| formula | space group | case | theory | remark | computed VBM–CBM gap [eV] | measured |
|---|---|---|---|---|---|---|
| WSSe | R3m, No. 160 | biaxially strained by +1% in the (0001) plane | B3LYP | - | 1.81 | WSSe (R3m): optical gap = 1.84 eV (film, 1 layer, photoluminescence band centre) |
| Ag2HgSiSeTe3 | Cm, No. 8 | - | M06-HF | - | 5.35 | - |
| RuAu3 | Pm-3m, No. 221 | in the unit cell of RuPt3 | HSE06 hybrid DFT | - | 0.00 | - |
| tetradymite-type Sb2SeTe2 | - | [1-100], [0001] shear strain component = +6.75% | LDA (VWN) | - | 0.00 | unstrained Sb2SeTe2 (R-3m): band gap = 0.34 eV (296 K, optical transmission) |
| AuLaO2 | R-3m, No. 166 | in the unit cell of AgLaO2 | r2SCAN meta-GGA | - | 3.23 | - |
| Nb2Ta2CN3 | Pm, No. 6 | - | HSE06 hybrid DFT | - | 0.00 | - |
| MgCuZn2Se4 | I-42m | - | PBEsol+DMFT | - | 0.00 | - |
| RbTaOI4 | C2, No. 5 | - | HSE06+D3(BJ) | - | 1.77 | - |
| Ga4SnSb2Te | I-42m, No. 121 | - | HSE06 hybrid DFT | - | 0.66 | - |
| Sr2PbS3 | P-3m1 | - | HISS | - | 3.08 | - |
| AlB2N3 | Imm2, No. 44 | - | DD-RSH-CAM | - | 5.32 | - |
| PdSnF6 | R-3, No. 148 | biaxially strained by -0.75% in the (0001) plane | r2SCAN meta-GGA | - | 0.00 | - |
| magnesium silicon diphosphide | Cm, No. 8 | - | HSE06 hybrid DFT | - | 0.96 | MgSiP2 (chalcopyrite, I-42d): band gap = 2.34 eV (UV-vis-NIR transmittance) |
| O3-lithium cobalt dioxide | - | +2.4% [1-100] uniaxial strain | PBEsol+U | - | 2.70 | - |
| CsTaF3 | Pm-3m | on the lattice of CsVF3 | r2SCAN meta-GGA | doubtful: a missing or small moment may come from starting with too little spin, or none | 0.00 | - |
| W2S3Te | P3m1, No. 156 | -1% [11-20] uniaxial strain | B1WC | - | 1.21 | - |